Computed values

HSE06 predicts that KHgSb [P63/mmc] has a calculated band gap E_g of 0.00 eV. As measured, KHgSb (P63/mmc) has a band gap of 0.2 eV (roughly, an indirect gap, at 10 K, by angle-resolved photoemission, on a single crystal).